Simulation summary

compound  space group  case  expt.  method  remark  result
PbSi3C3Sn  Pm  biaxially strained by -1% in the (001) plane  -  DFT-r2SCAN  -  computed bandgap energy 0.00 eV
Ag2CdSnS2Se2  Fmm2  -  -  SevenNet-l3i5 (machine-learned potential)  -  GH 12.69 GPa; VRH Young's modulus 34.88 GPa; ν_VRH 0.374; polycrystalline P-wave velocity 3.510 km s⁻¹; vt (polycrystal) 1.575 km s⁻¹; Debye temperature from elastic wave velocities 176.0 K
TiMn2Ga  Fm-3m  +2.4% biaxial strain in the (001) plane  -  r²SCAN+rVV10  doubtful  atomic volume 14.4 A^3/atom
ZrPtPd2  P4/mmm  -  -  WC  doubtful: the average over energy may be far from the value at the Fermi level itself, and can even change the other way  average DOS within approximately ±0.2 eV of the Fermi level 0.273 states/eV per atom; average Fermi velocity 2.952 10⁵ m/s
K2Na2SnO4  C2/m  -  -  DFT-PBEsol  -  GH 29.70 GPa; VRH Young's modulus 74.31 GPa; ν_VRH 0.251; polycrystalline P-wave velocity 5.006 km s⁻¹; vt (polycrystal) 2.888 km s⁻¹
tantalum phosphide  I4_1md  -1.6% strain applied along the [110] axis  -  B1WC  -  atomic volume 15.2 A^3/atom
Ta3ZrN4  P-6m2  -  -  DFT-r2SCAN  -  enthalpy of formation -1.37 eV/atom
Zn3Al2Se6  R3  -  -  DFT-PBEsol  -  hole effective mass (harmonic mean over directions) 0.812 m_e; GH 24.25 GPa; VRH Young's modulus 61.58 GPa; elastic constant C11 74.04 GPa; elastic constant C12 29.60 GPa; elastic constant C13 23.40 GPa
tetradymite (Bi2Te2S)  R-3m  +3.6% shear deformation between [11-20] and [0001]  unstrained Bi2Te2S (R-3m): band gap = 0.22 eV (polycrystal, from the Seebeck coefficient against temperature)  B3LYP  -  computed smallest direct gap 1.137 eV
ordered Sn0.2Si0.8C  I-4  -  -  DFT-r2SCAN  -  cell parameter a 7.083 Å; unit-cell edge length c 4.496 Å; density 4.287 g cm⁻³; mean NN distance 1.913 Å
In3NAs2  P3m1  +3% strain applied along the [0001] axis  -  DFT-HSE06  -  average DOS within approximately ±0.2 eV of the Fermi level 0.108 states/eV per atom
Pb5SSe3Te  I4mm  -1.5% uniaxial strain along [001]  -  DFT-HSE06  -  cell parameter a 4.398 Å; unit-cell edge length c 30.95 Å; density 7.948 g cm⁻³; mean NN distance 2.969 Å; minimum first-shell coordination distance d_min of Te 3.125 Å; largest Te–ligand distance in the first coordination shell 3.279 Å
CsAuS  Cmcm  -  -  PBEsol+D3(BJ)  -  enthalpy of formation -0.79 eV/atom
Sc3AsS2Se4  Cm  -  -  HSEsol  -  computed smallest direct gap 1.640 eV
SbNO  I2_12_12_1  -  -  DFT-HSE06  -  computed smallest direct gap 2.912 eV
LaInS3  Pnma  -  -  optB88-vdW  -  electron band mass 0.88 m_e